{"compound": "L10 NiFe", "space_group": "P4/mmm", "measured": "Fe0.5Ni0.5 (alloy, Fm-3m): saturation moment per atom 1.69 μB (experimental value quoted from Swartzendruber et al.)", "method": "vdW-DF2", "net magnetic moment [μB/atom]": 1.63}
{"compound": "AgP2", "space_group": "P21/c", "system": "(001) surface, 14.5 Å film", "method": "PBE+D3", "electron affinity [eV]": 4.99}